Computed values

| crystal | symmetry | method | remark | highest zone-center phonon frequency [cm⁻¹] | measured |
|---|---|---|---|---|---|
| ZnSe | R3m | r2SCAN | without LO-TO splitting | 243 | ZnSe (zinc blende, F-43m): highest zone-centre phonon = 205 cm⁻¹ (powder, 300 K, Raman scattering) |